Calculated properties

DFT (r2SCAN) predicts that Pb3SSe2 [P-3m1] (remark: without LO-TO splitting) has a highest zone-center phonon of 203 cm⁻¹.

PET-OMAD-S (machine-learned potential) gives half-Heusler GeHfPt (+2.4% uniaxial deformation along [001]) an energy relative to the unstrained cell of 3.895 meV/atom and a uniaxial stress, positive in tension of 2.743 GPa.

DFT (LDA) predicts that CaCu2Sn2 [C2/m] (-1% uniaxial deformation along [001]) has a volume of 20 Å³ per atom.

PET-OMAD-S (machine-learned potential) predicts that ZrRuAl2 [F-43m] has a formation energy of -0.5 eV per atom.

revPBE0 gives B2CdGeO6 [R-3] an elastic constant C33 of 175.9 GPa, an elastic constant C44 of 43.54 GPa, a Poisson's ratio (Hill average) of 0.300, a longitudinal speed of sound in a polycrystal of 6.986 km/s, a transverse speed of sound in a polycrystal of 3.736 km/s and an elastic Debye temperature of 579.0 K.

DD-r2SCANH gives GeO4Ti [P21/c] a theoretical band gap of 3.4 eV.

SevenNet-l3i5 (machine-learned potential) predicts that ordered InP0.25As0.25Sb0.5 [P-4m2] has a shear modulus (Hill average) of 18.10 GPa, a Young's modulus (Hill average) of 47.66 GPa, an elastic constant C11 of 69.47 GPa, an elastic constant C12 of 25.05 GPa, an elastic constant C13 of 34.02 GPa and an elastic constant C33 of 64.20 GPa.

optB86b-vdW predicts that BiSeBr [P63mc] has a volume of 32 Å³ per atom.

DFT (PBEsol) gives ordered In0.2Al0.8Sb [Imm2] (biaxial ε∥ = -1.5%, (001) plane) a lowest optical phonon at the zone centre (negative if imaginary) of 38.66 cm⁻¹.

hybrid DFT (HSE06) gives ordered TiSi0.5Ge0.5 [P2/m] a volume of 15 Å³ per atom.

DFT (LDA) predicts that BrHILa [R3m] (P = 2 GPa) (remark: without LO-TO splitting) has a highest zone-center phonon of 1068 cm⁻¹.

optPBE-vdW gives MgNi2P2 [I4/mmm] (remark: without LO-TO splitting) a highest zone-center phonon of 463 cm⁻¹.

HISS gives Y10PN [P2/m] (+3% biaxial strain in the (001) plane) a volume of 31 Å³ per atom.

vdW-DF3-opt1 predicts that ordered In0.5Ga0.5SbSeTe2 [Pm] (remark: doubtful: it includes the strain energy of another functional's geometry) has a formation energy of -0.2 eV per atom.

HISS gives Rb2CaMgF6 [Fm-3m] a theoretical band gap of 10.4 eV.

As measured, unstrained LaGaO3 (perovskite, Pnma) has a static permittivity of 25 (298 K). DFT (r2SCAN) gives orthorhombic lanthanum gallate ([100]–[010] shear strain: +1.2%) a static dielectric constant of 27.

When V3Te4 (C2/m) is measured, the volume is 22.29 Å³/atom (diffraction). DFT (r2SCAN) predicts that V3Te4 [P63/m] has a volume of 23 Å³ per atom.

rVV10 gives STe5W3 [Cm] a formation energy of -0.1 eV per atom.

rVV10 gives ZrTi2Se3H3I3 [Cm] (remark: doubtful) an electron effective mass of 1.05 electron masses.

PET-MAD-S 1.6 (machine-learned potential) gives Hg2Pb2AsP2Sb [C2] a formation energy of 0.2 eV per atom.

DFT (PBEsol) predicts that AlKO3 [P4mm] has a resistivity times mean free path, ρλ (along c) of 150.4 10⁻¹⁶ Ω m².

DFT (PBEsol) gives ordered TlInBr2.5Cl0.5 [P1] a bulk modulus of 17 GPa.

r2SCANh gives SrTiF5 [C2/c] (at 6 GPa) a volume of 13 Å³ per atom.

hybrid DFT (HSE06) gives Au2CaGa2Sc [P-3m1] (P = 2 GPa) a volume of 20 Å³ per atom.

DFT (PBEsol) predicts that AlCNW [P3m1] has an elastic constant C13 of 130.0 GPa, an elastic constant C33 of 441.6 GPa, an elastic constant C44 of 32.20 GPa, a Drude plasma energy (mean over directions) of 3.055 eV, a Drude plasma energy (in the basal plane) of 3.054 eV and a Drude plasma energy (along c) of 3.057 eV.

DFT (PBEsol) gives HgZn2SeTe2 [P3m1] a volume of 28 Å³ per atom.

As measured, PdF3 (R-3c) has a volume of 12.78 Å³/atom (diffraction). DFT (PBEsol) predicts that palladium trifluoride [R-3c] has a volume of 13 Å³ per atom.

MACE-MPA-0 (machine-learned potential) predicts that calcium metatantalate [C2/m] has a bulk modulus of 96 GPa.

DFT (PBEsol) gives Cl6K2S [Fm-3m] a bulk modulus of 16 GPa.

In experiments on CuRh2Sn (Fm-3m), the volume is 14.51 Å³/atom (diffraction). hybrid DFT (HSE06) predicts that Heusler CuRh2Sn [Fm-3m] has a volume of 14 Å³ per atom.

hybrid DFT (HSE06) predicts that NiPt4 [C2/m] has a density of states within about 0.4 eV of the Fermi level of 0.536 states/eV per atom, a spin polarisation near the Fermi level of -24.44 % and a largest spin moment on one atom of 1.364 μB.

TPSSh gives ordered Ga0.5Al0.5As [P21/m] a theoretical smallest direct gap of 0.940 eV.